With rSCAN, we obtain for Ag3As (silver arsenide) (space group No. 25) (remark: doubtful) a mean Fermi velocity ⟨vF⟩ of 8.120 10⁵ m/s.

Experiment gives unstrained K2Se (Fm-3m) a volume of 37.69 Å³/atom (diffraction). With PBEsol, we obtain for antifluorite potassium selenide (-1.5% biaxial strain in the (001) plane) a V/N of 36.1 A^3/atom.

Calculations on VGeSi (space group F222) with MS2 (remark: doubtful: it includes the strain energy of another functional's geometry) yield a formation energy from the elements of -0.25 eV/atom.

With MACE-MPA-0 (machine-learned potential), we obtain for GeSb2O6 (space group No. 162) an elastic stiffness coefficient c44 of 32.10 GPa, an isotropic Poisson ratio (VRH) of 0.283, a polycrystalline longitudinal elastic wave velocity vl of 5.173 km/s, a S-wave velocity of the polycrystalline material of 2.844 km/s and a ΘD (elastic) of 391.2 K.

Experimentally, TiO2 (phase not stated) has a refractive index of 2.6 (at 1060 nm, 298 K). Experimentally, TiO2 (rutile, P42/mnm) has an electronic permittivity of 7.37 (weighted mean over directions). Calculations on TiO2-II (space group Pbcn) with LDA yield a lowest optical-branch frequency at the BZ center (negative for an imaginary mode) of 159.1 cm^-1, a relative permittivity εr (electronic contribution, averaged over directions) of 7.586 and a n_avg (long-wavelength limit, mean over directions) of 2.754.

With PBE+D3(BJ), we obtain for ordered MoSe1.75Te0.25 (space group No. 6) (+4.5% biaxial strain in the (001) plane) (remark: doubtful: the gap is so narrow that the bands may be inverted) a directional harmonic mean hole mass ⟨1/mh*⟩⁻¹ of 0.741 m₀.

With RPBE, we obtain for rock salt zirconium nitride (space group No. 225) (+3% biaxial strain in the (001) plane) (remark: without LO-TO splitting) a highest phonon wavenumber at q = 0 (without LO–TO splitting) of 481 cm^-1.

Calculations on Cu4MgGa (space group No. 187) (at 10 GPa) with PBEsol yield an average DOS within approximately ±0.2 eV of the Fermi level of 0.214 states/eV per atom.